DFT results

compound; space group; system; functional; remark; result; lab value
LiKTe; P4/nmm; +3% biaxial strain in the (001) plane; LDA; -; "strain energy 5.443 meV per atom; ⟨σ_∥⟩ (tension positive) 1.144 GPa"; -
boron antimonide; F-43m; -; r²SCAN; -; "isotropic shear modulus μ (Hill approximation) 90.96 GPa; E_VRH 211.7 GPa; second-order elastic constant C11 198.3 GPa; second-order elastic constant C12 58.30 GPa; second-order elastic constant C44 108.4 GPa"; -
wurtzite MgO; P63mc; -; GW (G0W0 from PBE); -; calculated direct band gap 5.636 eV; MgO (Fm-3m): band gap 7.83 eV
MnCo2Fe3; P-3m1; +1% biaxial strain in the (10-10) plane; AM05; -; "DOS within ~0.2 eV of E_F 1.024 states/eV per atom; spin polarization around the Fermi energy 31.01 %; maximum site-projected spin moment 2.577 μ_B"; -
Sn2WSiO8; R3m; at 0.5 GPa; PBEsol; -; V/N 26 Å³ per atom; -
TiZrGe; Cmcm; -; RPBE; -; V/N 19 Å³ per atom; -
Nb3Hf3C2N4; Cm; -; PET-OMat-S (machine-learned potential); -; incompressibility 261 GPa; -
TiW2HfO8; Pm; at 8 GPa; r²SCAN; -; DOS within ~0.4 eV of E_F 0.356 states/eV per atom; -
BiSb3S6; -; sheet, -0.8% biaxial strain in its plane; LDA; -; "average nearest-neighbor distance ⟨d_NN⟩ 2.641 angstrom; z_max − z_min of the atomic positions 6.538 angstrom; shortest S nearest-neighbour distance 2.540 angstrom; largest S–ligand distance in the first coordination shell 2.951 angstrom"; -
La2Sb; I4/mmm; -1% biaxial strain in the (001) plane; PET-OMat-S (machine-learned potential); -; V/N 33 Å³ per atom; unstrained La2Sb (I4/mmm): volume 32.32 Å³/atom (diffraction)
PbLi2Si; P63/mmc; -; PBEsol; -; "cell parameter a 4.841 angstrom; lattice parameter c 8.561 angstrom; D_calc 4.762 g/cm3; average nearest-neighbor distance ⟨d_NN⟩ 2.796 angstrom; shortest Si nearest-neighbour distance 2.795 angstrom; largest Si–ligand distance in the first coordination shell 3.125 angstrom"; -
cubic strontium hafnate; Pm-3m; -; PBEsol; without LO-TO splitting; highest phonon wavenumber at q = 0 (without LO–TO splitting) 597 1/cm; -
face-centered cubic ruthenium metal; -; -; r²SCAN; -; V/N 14 Å³ per atom; Ru (P63/mmc): volume 13.57 Å³/atom (diffraction)
TiSc2S4Cl2; I4/mmm; -; PET-OMat-S (machine-learned potential); without LO-TO splitting; highest phonon wavenumber at q = 0 (without LO–TO splitting) 375 1/cm; -
CoCuAl; Pm; -; SevenNet-l3i5 (machine-learned potential); -; formation energy -0.2 eV atom⁻¹; -
Cs2InBiCl6; P4/mmm; +1.5% shear strain between [110] and [001]; PBEsol; doubtful; DOS within ~0.2 eV of E_F 0.165 states/eV per atom; -